FeRhAs in Pnma | r2SCAN | formation energy from the elements -0.20 eV per atom
calcium silicon nitride (CaSiN<sub>2</sub>) in P2<sub>1</sub>2<sub>1</sub>2<sub>1</sub> | r2SCAN | V/N 12.3 Å³/atom; vs experiment: CaSiN2 (Pbca): volume = 12.11 Å³/atom (150 K, diffraction)
LuOs<sub>3</sub>Be<sub>2</sub> in P6/mmm, treated as non-magnetic | r2SCAN | V/N 14.5 Å³/atom
Sr<sub>3</sub>CaSiI<sub>4</sub> in C2/m, start: r²SCAN | G0W0@r2SCAN | minimum direct band gap E<sub>g</sub> (G0W0 on r2SCAN) 1.25 eV | difference between the direct and fundamental band gaps (G0W0 from r2SCAN) 0.02 eV
Ca2VO4 in Cmce | r2SCAN+U | ρ 3.83 g/cm3
Ca2MnO3 in C2/m | r2SCAN+U, from the elastic constants | polycrystalline P-wave velocity V<sub>P</sub> 7.53 km s⁻¹ | S-wave velocity V<sub>S</sub> of the polycrystalline aggregate 4.27 km s⁻¹ | elastic Debye temperature 604 K
Lu<sub>5</sub>Fe<sub>2</sub>O<sub>12</sub> in C2 | r2SCAN+U | calculated direct band gap 0.73 eV
CaMn2PtO6 in Cmmm | r2SCAN+U | largest site-resolved magnetic moment 2.92 μB | magnetization 0.65 T | absolute value of the spin polarization at E<sub>F</sub> 57 % | energy advantage of parallel spin alignment over the best alternative arrangement 12.1 meV per magnetic atom
AgAuIn<sub>2</sub>Te<sub>4</sub> in P-42m | r2SCAN+rVV10 | shear modulus μ 10 GPa | modulus of elasticity 26 GPa
KAlSiO<sub>4</sub> in R3 | r2SCAN | V/N 15.3 Å³/atom; vs experiment: KAlSiO4 (P63): volume = 14.35 Å³/atom (diffraction)
Ba4Fe3HfO12 in R3m | r2SCAN | formation energy from the elements -2.59 eV per atom
LiBaSeF in P4/nmm | HSE06 | V/N 21.6 Å³/atom